{"compound": "Zn2VN3", "space_group": "Cmc21", "system": "start: r²SCAN", "method": "GW (G0W0 from r2SCAN)", "computed E_gap [eV]": 2.37, "experiment": "Zn2VN3 (alloy, P63mc): band gap 2.15 eV (film, optical transmittance edge)"}